Simulation summary

Crystal, Space group, Case, Theory, Remark, Average volume per atom [Å^3/atom], expt.
In3Cu12Fe, P4/mmm, under uniaxial strain of +3% in the [100] direction, DFT-PBEsol, -, 13.1, -
ordered Al0.5Ga0.5, R-3m, "biaxial ε∥ = -0.5%, (0001) plane", DFT-HSE06, "doubtful: the k-mesh, or the interpolation on it, may be too coarse", 17.0, -
SrLa2Cu3Ag3, P-62m, -, PET-OMat-S (machine-learned potential), -, 23.6, -
NbCuO3, C2/m, -, DFT-HSE06, -, 14.0, volume = 13.54 Å³/atom (diffraction)
ordered NaIn0.5Ga0.5Te2, Amm2, -, DFT-r2SCAN, -, 36.1, -
MgCuP, P4/nmm, -, MS2, -, 14.7, -
Ta3PdAu2Zn6, Cmmm, -, DFT-PBEsol, -, 15.2, -
Ni2Ir3Mo, C2/m, -, DFT-PBEsol, -, 13.2, -
HfCl2, Fmm2, -, r2SCAN+D3(BJ), -, 21.0, -
Cu7Ag, Fm-3m, -, DFT-r2SCAN, -, 12.3, -
PdSr3La, I4mm, -, DFT-r2SCAN, -, 44.4, -
CH4N2Te, P21212, at 0.5 GPa, DFT (LDA), -, 12.1, -
Al2Ni2PtCu, Amm2, under uniaxial strain of -1.6% in the [001] direction, DFT-HSE06, -, 12.5, -
Pt2CeMgP2, P-3m1, -, DFT-r2SCAN, -, 18.1, -
CrAl2S4, P-1, -, DFT-PBEsol, -, 16.9, -
ordered Mg0.25Zn0.75Se0.25S0.25Te0.5, Cm, -, MACE-MPA-0 (machine-learned potential), -, 26.6, -
TaK2I6, Fm-3m, -, DFT-r2SCAN, -, 41.3, -
Fe3MnHf4, P4/mmm, under 2 GPa, DFT-r2SCAN, -, 15.2, -
corundum-type Ga2O3, -, -, PET-OMat-S (machine-learned potential), -, 10.1, "Ga2O3 (C2/m): volume = 10.44 Å³/atom (273 K, diffraction)"
CdBr3, C2, -, PET-OMAD-S (machine-learned potential), -, 36.1, -
KLuTe2, R-3m, -, MACE-MPA-0 (machine-learned potential), -, 34.9, -
orthorhombic SiS2, Ibam, -, MACE-MPA-0+D3(BJ) (machine-learned potential), -, 24.2, volume = 24.96 Å³/atom (diffraction)
CsK2F3, P-3m1, -, PET-MAD-S 1.6+D3(BJ) (machine-learned potential), -, 21.0, -
ordered Ba0.5Sr0.5Co2P4, P4/mmm, under 6 GPa, DFT-r2SCAN, -, 16.0, -